Simulation summary

formula & space group & system & functional & remark & result & observed \\
\hline
Sn$_2$BO$_3$Br & #150 & - & optB88-vdW & - & mean electron mass 0.87 electron masses & - \\
ordered PbS$_{0.75}$Se$_{0.25}$ & #160 & - & DFT-r2SCAN & doubtful: the cells may differ in a second way, such as a distortion that only some of them made, so their differences needn't come from the stated change & volume 29.7 Å³ per atom & - \\
NaTlS & #156 & - & N12 & - & hole mass (harmonic mean over directions) 0.822 m_e; shear modulus (Hill average) 6.73 GPa; Young's modulus (Hill average) 17.04 GPa; elastic constant C11 27.74 GPa; elastic constant C12 8.09 GPa & - \\
AgSn$_4$ & #68 & - & MACE-MPA-0 (machine-learned potential) & without LO-TO splitting & top optical phonon 127 cm⁻¹ & - \\
Na$_2$PdH$_6$ & #225 & +3% uniaxial strain along [001] & DFT-r2SCAN & - & volume 10.8 Å³ per atom & - \\
BeCdZn$_2$Se$_4$ & #160 & - & DSH+SOC & - & theoretical band gap 2.44 eV & - \\
CoGeSi & #216 & - & DFT (LDA) & - & lowest optical phonon at the zone centre (negative if imaginary) 245.6 cm⁻¹ & - \\
NbRuCuAl & #216 & - & DFT-r2SCAN & - & energy of formation -0.35 eV per atom & - \\
Hf$_3$VC$_4$ & #47 & - & DFT (LDA) & - & density of states within about 0.2 eV of the Fermi level 0.325 states/eV per atom & - \\
W$_2$Mo & #69 & - & SOGGA & - & volume 15.5 Å³ per atom & - \\
Zr$_5$RuAl$_4$ & #123 & - & HSEsol & - & density of states within about 0.2 eV of the Fermi level 0.554 states/eV per atom & - \\
YScZnAg & #99 & - & DFT-r2SCAN & - & theoretical band gap 0.00 eV & - \\
Sc$_2$CuAg & #123 & - & DFT-HSE06 & - & theoretical band gap 0.00 eV & - \\
ScZrRuRh & F-43m & - & AM05 & doubtful & mean Fermi velocity 4.058 10⁵ m/s & - \\
ferroelectric LiTaO3 & R3c & +4.5% biaxial strain in the (0001) plane, other dimensions held & mBJ & - & theoretical smallest direct gap 4.838 eV & unstrained LiTaO3 (R3c): smallest direct gap 4.9 eV (298 K) \\
Ir$_3$Au & #65 & on the lattice of Pt3Au & TM & doubtful & mean Fermi velocity 3.211 10⁵ m/s & - \\
AgPt2Cu & Pmmm & - & DFT-HSE06 & - & volume 15.0 Å³ per atom & - \\
Ba$_2$ScO$_3$F & #129 & -2.4% uniaxial strain along [001] & PET-OMat-S (machine-learned potential) & without LO-TO splitting & top optical phonon 590 cm⁻¹ & - \\
Hf$_5$Au & #123 & - & DFT-r2SCAN & without LO-TO splitting & top optical phonon 148 cm⁻¹ & - \\
scandium sesquiselenide & #166 & - & PET-OMat-S+D3(BJ) (machine-learned potential) & - & lowest optical phonon at the zone centre (negative if imaginary) 66.23 cm⁻¹ & - \\
tantalum(V) oxide & #65 & +2.4% biaxial strain in the (010) plane, other dimensions held & DFT-PBEsol & without LO-TO splitting & top optical phonon 804 cm⁻¹ & - \\
BaAu$_2$O$_4$ & #88 & -1.2% uniaxial strain along [001] & WC & - & energy relative to the unstrained cell 1.106 meV/atom; uniaxial stress, positive in tension -1.940 GPa & - \\
MgPb4SSe4 & R3m & - & DFT-r2SCAN & - & theoretical smallest direct gap 1.394 eV & - \\
YZrF$_6$ & #225 & +0.5% uniaxial strain along [110] & DFT-PBEsol & - & volume 19.4 Å³ per atom & - \\
zinc telluride & #181 & -1.2% biaxial strain in the (11-20) plane & DFT (LDA) & - & volume 23.9 Å³ per atom & unstrained ZnTe (F-43m): volume 28.22 Å³/atom (diffraction) \\
zinc blende mercuric selenide & - & +2% biaxial strain in the (110) plane & PBEsol+D3 & without LO-TO splitting & top optical phonon 135 cm⁻¹ & unstrained HgSe (F-43m): highest zone-centre phonon 133 cm⁻¹ (90 K, Raman scattering) \\
Cu3VS3Te & R3m & - & MS-B86bl & - & volume 21.1 Å³ per atom & - \\
sodium bisulfide & #87 & +2.4% biaxial strain in the (001) plane, other dimensions held & DFT-r2SCAN & - & lowest optical phonon at the zone centre (negative if imaginary) 40.59 cm⁻¹; mean electronic relative permittivity 3.122; long-wavelength refractive index (mean over directions) 1.767; birefringence (extraordinary less ordinary index) -0.065 & - \\
Cu$_2$VS$_4$ & #111 & +2.4% biaxial strain in the (001) plane & optB88-vdW & - & volume 21.7 Å³ per atom & - \\
LaRu$_2$GeAs & #107 & - & DFT-HSE06 & - & elastic constant C33 184.4 GPa; elastic constant C44 81.18 GPa; Poisson's ratio (Hill average) 0.238; longitudinal speed of sound in a polycrystal 5.319 km/s; transverse speed of sound in a polycrystal 3.120 km/s; elastic Debye temperature 389.9 K & - \\
MgZnHg$_4$S$_5$Se & #8 & - & DFT-PBEsol & - & bulk modulus 60 GPa & - \\
TiNiAl$_2$ & #123 & - & DFT-r2SCAN & - & elastic constant C13 104.2 GPa; elastic constant C33 200.3 GPa; elastic constant C44 121.1 GPa; Poisson's ratio (Hill average) 0.248; longitudinal speed of sound in a polycrystal 7.296 km/s; transverse speed of sound in a polycrystal 4.223 km/s & - \\